First-principles data

We ran r2SCAN meta-GGA on C3 Ta2 V2 (R3m) and found that its computed band gap Eg is 0.00 eV. We ran WC on Co2 Pd1 Si3 Ti3 (Amm2) and found that its computed band gap Eg is 0.00 eV. When Bi2 Mg1 O6 (P-31m) is calculated with HSE06 hybrid DFT, the computed band gap Eg is 1.75 eV. As measured, Bi2 Mg1 O6 (P42/mnm) has a band gap of 1.8 eV (powder, optical band gap). We ran rVV10 on Cl2 Ga1 I2 Y1 (P-1) (+2% (001) biaxial strain) and found that its computed band gap Eg is 1.77 eV. We ran HSE06 hybrid DFT on Ag2ZnAsSeS3 (P1) (remark: doubtful: the cells may differ in a second way, such as a distortion that only some of them made, so their differences needn't come from the stated change) and found that its computed band gap Eg is 0.00 eV. When TiVPd10 (C2/m) is calculated with BEEF-vdW, the computed band gap Eg is 0.00 eV. When Ir1 Si1 Ti1 (Pnma) is calculated with HSE12s, the computed band gap Eg is 0.00 eV. We ran DFT (PBEsol) on MoRu6 (C2/m) (-0.8% biaxial strain in the (001) plane) and found that its computed band gap Eg is 0.00 eV. When Al5N3PAs (Imm2) (-0.5% biaxial strain in the (010) plane) is calculated with r2SCAN meta-GGA (remark: doubtful: the gap is so narrow that the bands may be crossed or inverted), the computed band gap Eg is 0.13 eV. We ran r2SCAN meta-GGA on Fe2CoMn3 (P2/m) (on the lattice of Fe2CoPt3) and found that its computed band gap Eg is 0.00 eV. When ScAl6GaAs8 (P3m1) is calculated with mTASK, the computed band gap Eg is 1.94 eV. When 3R β-CuCNS (-1% (10-10) biaxial strain) is calculated with GLLB-SC, the computed band gap Eg is 4.09 eV. Experimentally, unstrained CuCNS (beta, hexagonal (rhombohedral), R3m) has a band gap of 3.6 eV (powder, UV-visible absorption). We ran HSE06 hybrid DFT on Ge1 Pt1 U1 (P-62m) and found that its computed band gap Eg is 0.00 eV. When Al1 Cr1 (Fd-3m) (+1.5% (110) biaxial strain) is calculated with rMS-RPBEl, the computed band gap Eg is 0.44 eV. When Co3 Ni2 (P4/mmm) (+1.5% (110) biaxial strain) is calculated with HSE03, the computed band gap Eg is 0.00 eV. When Hg2 Sb2 Zn1 (P3m1) ((0001) biaxial strain, ε∥ = +1%, ε⊥ = 0) is calculated with DFT (PBEsol), the computed band gap Eg is 0.00 eV.